At the rVV10 level, Al_{V} (site 2 of 2) in monoclinic TaV2SnS8 [P2/m] (1 out of 4) shows an electronic DOS in a window of about ±0.4 eV centered on the Fermi energy of 0.437 states/eV per atom, a spin polarization around the Fermi energy of 59.42 %, a net spin magnetisation per cell of 3.407 μ_B and a largest on-site spin moment of 1.397 μ_B. According to MS-PBEl, tetragonal Hf4Co2CuRh [P4/mmm] (remark: doubtful: it includes the strain energy of another functional's geometry) has a ΔE_mix vs. P4/mmm Hf2CoRh and P4/mmm Hf2CoCu of -46.43 meV atom⁻¹. At the hybrid DFT (HSE06) level, tetragonal ordered PbS0.5Se0.5 [I4_1/amd] shows a theoretical Eg (direct) of 0.798 eV. When PbS0.5Se0.5 (alloy, Fm-3m) is measured, the band gap is 0.33 eV (300 K). According to hybrid DFT (HSE06), the (11-20) surface plane of trigonal ScCuSe2 [P3m1] (film thickness 11.7 Å) has a conduction band minimum below the vacuum level of 3.5 eV.